Computed values

At the LDA level, tetragonal FePt6Pd [P4/mmm] shows an atomic volume of 14 A^3/atom.
At the PBEsol level, monoclinic Mg2Pd5Ag3Au2 [Cm] (at 2.5 GPa) shows an atomic volume of 15 A^3/atom.
According to PBEsol, rhombohedral SbP3 [R3] has an atomic volume of 22 A^3/atom.
According to OFR2, B2 RhIn (+1% biaxial strain in the (110) plane) has an atomic volume of 16 A^3/atom. In the lab, unstrained RhIn (Pm-3m) shows a volume of 16.32 Å³/atom (diffraction).
At the MS-B86bl level, Ca2SnO4 [Pbam] shows an atomic volume of 14 A^3/atom. Experiment gives it a volume of 13.02 Å³/atom (diffraction).
According to HSE06, NaCl-type SnSe (+2.25% biaxial strain in the (111) plane) has an atomic volume of 28 A^3/atom. In the lab, unstrained SnSe (Fm-3m) shows a volume of 27.27 Å³/atom (diffraction).
According to HSE06, cubic TiRuRhTl [F-43m] has an atomic volume of 16 A^3/atom.
At the PET-OMAD-S (machine-learned potential) level, tetragonal ordered InAs0.5P0.5 [P4/mmm] shows an atomic volume of 21 A^3/atom.